Simulation summary

P4̄m2 InGaP₂(100) [zincblende (110)]/Pnnm RuP₂(101) interface by r2SCAN+rVV10 => interface separation energy 1.62 J/m², shortest interatomic distance across the interface 2.19 angstrom, interface dipole -0.122 eV
Ca3Al2As4 (C2/c) by DFT-HSE06 => computed bandgap energy 1.73 eV
C2/m BiS₂(101̄)/F4̄3m CdS(100) by r2SCAN+rVV10 with HSE06 band edges => band offset VBM(film) − VBM(substrate) 0.327 eV, band offset CBM(film) − CBM(substrate) -0.357 eV
tetragonal La₂Ni₄ZnGe₃ (P4mm) by DFT-r2SCAN => ΔEf -0.59 eV/atom
Pm3̄m YAg(111) on a Fd3̄m Si(111) substrate by r2SCAN+rVV10 with HSE06 band edges (remark: this method failed a lab check: a barrier's change between two metals on one substrate) => n-type Schottky barrier height 0.212 eV, p-type Schottky barrier height 0.904 eV
P4₁2₁2 TeO₂(101)/Fm3̄m GeTe(100) interface by r2SCAN+rVV10 => interface separation energy 0.416 J/m², shortest interatomic distance across the interface 1.93 angstrom, interface dipole -0.519 eV
Fm3̄m Cu(100) on a C2/c CaAl₄O₇(100) substrate by r2SCAN+rVV10 with HSE06 band edges (remark: this method failed a lab check: a barrier's change between two metals on one substrate) => n-type Schottky barrier height 2.05 eV, p-type Schottky barrier height 3.83 eV
P63/mmc Mg(10-10) on I4/m Ga2Te5(101), fit 4 by r2SCAN+rVV10 (remark: this method failed a lab check: work of separation) => interface separation energy 1.16 J/m²
vertical PtSeTe/PtTe₂ heterostructure of monolayers by r2SCAN+rVV10 with HSE06 band edges => band offset CBM(top layer) − CBM(bottom layer) 0.194 eV
P6₃/mmc CuS(0001)/Cmc2₁ Si₂N₂O(010) interface by r2SCAN+rVV10 (remark: this method failed a lab check: work of separation) => interface separation energy 1.07 J/m²
Fm3̄m SrF₂(111)/R3m InSe(0001) interface by r2SCAN+rVV10 => interface separation energy 0.302 J/m², shortest interatomic distance across the interface 3.47 angstrom, interface dipole -0.000355 eV
Pnma GeS(100)/P4₂/mnm GeO₂(100) by r2SCAN+rVV10 with HSE06 band edges => band offset VBM(film) − VBM(substrate) 3.70 eV, band offset CBM(film) − CBM(substrate) 1.63 eV
Im-3m W(110) on P63/mmc YCuO2(10-10) by r2SCAN+rVV10 => shortest interatomic distance across the interface 2.09 angstrom, interface dipole 1.50 eV
TiIrGe (Pnma), (100) surface by DFT-r2SCAN => surface energy per unit area 1.77 J/m²
Fd3̄m HfW₂(111)/Im3̄m Ta(111) interface by r2SCAN+rVV10 => interface separation energy 6.04 J/m², shortest interatomic distance across the interface 2.64 angstrom, ΔΦ (film relative to the substrate) 1.14 eV
P63/mmc Nb2AlC(0001) on Pnma SrTa2O6(100) by r2SCAN+rVV10 (remark: this method failed a lab check: work of separation) => interface separation energy 1.80 J/m²
orthorhombic La₃Ga₈ (Immm) by r2SCAN+rVV10 => adhesion energy per unit area on Cu(111) calculated with r2SCAN+rVV10 2.53 J/m², γ_int with Cu(111) (r²SCAN+rVV10) 0.65 J/m², Wad/W_coh with Cu(111) (r²SCAN+rVV10) 0.68
P6₃/mmc Mg(0001)/Fm3̄m GeTe(111) interface by r2SCAN+rVV10 (remark: this method failed a lab check: work of separation) => interface separation energy 0.761 J/m²
Pt₂Ge–BP(001) interface by r2SCAN with HSE06 band edges (remark: this method failed a lab check: a barrier's change between two contacts on one III–V crystal; this method failed a lab check: a barrier's change between two nitrides or other such compounds on Si or Ge) => n-type Schottky barrier height 1.32 eV, p-type Schottky barrier height 0.630 eV
Pm3̄n Nb₃Au(110)/Fm3̄m Cu(110) interface, lattice match 4 by r2SCAN+rVV10 => interface separation energy 4.49 J/m², shortest interatomic distance across the interface 2.53 angstrom, ΔΦ (film relative to the substrate) -0.234 eV
R-3m RbLuO2(0001) on I41/amd YPO4(110), fit 2 by r2SCAN+rVV10 with HSE06 band edges => band offset VBM(film) − VBM(substrate) 5.78 eV, band offset CBM(film) − CBM(substrate) 3.08 eV
Pb(111) on TaN(10−10) (tungsten carbide structure) by r2SCAN+rVV10 => work of interfacial separation per unit area 0.910 J/m², work of adhesion (capped at twice the metal surface energy) 0.912 J/m², equilibrium contact angle 16.4 degrees, interface spacing 2.58 angstrom
GaTe monolayer contacted by NbSe₂ by r2SCAN+rVV10 => Wad (unrelaxed) 0.265 J/m², interface distance d 3.51 angstrom, work function Φ of the contact 5.80 eV, ΔE_vac on adding the sheet -0.658 eV
Fm3̄m TiN(100)/F4̄3m TiPtSn(100) interface, lattice match 2 by r2SCAN+rVV10 => shortest interatomic distance across the interface 2.02 angstrom, interface dipole -1.44 eV
SnO on WSSe by r2SCAN+rVV10 with HSE06 band edges => band offset CBM(top layer) − CBM(bottom layer) 1.15 eV
I4₁/amd YSi₂(001) on a R3̄m RbLuO₂(0001) substrate by r2SCAN+rVV10 with HSE06 band edges (remark: this method failed a lab check: a barrier's change between two metals on one substrate) => n-type Schottky barrier height 4.43 eV, p-type Schottky barrier height 0.739 eV
P6₃22 Ni₃N(112̄1)/Pnma InSbS₃(001) interface by r2SCAN+rVV10 (remark: this method failed a lab check: work of separation) => interface separation energy 1.44 J/m²
Fm-3m Al(100) on P-421m AgYTe2(001) by r2SCAN+rVV10 with HSE06 band edges (remark: this method failed a lab check: a barrier's change between two metals on one substrate) => n-type Schottky barrier height 0.490 eV, p-type Schottky barrier height 0.947 eV
Pmc2₁ AlInN₂(010) [wurtzite (10-10)]/Fd3̄m Si(100), lattice match 3 by r2SCAN+rVV10 with HSE06 band edges => band offset VBM(film) − VBM(substrate) -1.88 eV, band offset CBM(film) − CBM(substrate) -0.478 eV
Pm3̄m BaZrO₃(100)/Fm3̄m BaF₂(110) interface, lattice match 2 by r2SCAN+rVV10 => interface separation energy 1.40 J/m², shortest interatomic distance across the interface 2.11 angstrom, interface dipole 0.499 eV
Pm-3m NdB6(111) on Pna21 CdP2(110) by r2SCAN+rVV10 with HSE06 band edges (remark: this method failed a lab check: a barrier's change between two metals on one substrate; 4f levels left out) => n-type Schottky barrier height 0.808 eV, p-type Schottky barrier height 1.31 eV
hexagonal Ti₃Al (P6₃/mmc) by DFT-r2SCAN => bulk modulus B0 121 GPa; vs lab value: bulk modulus = 113 GPa